How well do first-principles methods describe YbNiSb (F-43m)?

Volume
- calculated, PET-OMat-S (machine-learned potential): 20.59 Å³/atom
- calculated, PBEsol: 20.46 Å³/atom
- calculated, r2SCAN+rVV10: 20.68 Å³/atom
- calculated, r2SCAN: 21 Å³/atom
- calculated, SevenNet-l3i5 (machine-learned potential): 21.62 Å³/atom
- expt.: 20.23 Å³/atom (diffraction)

Lattice constant a
- calculated, PBEsol: 6.261 Å
- expt.: 6.238 Å (diffraction)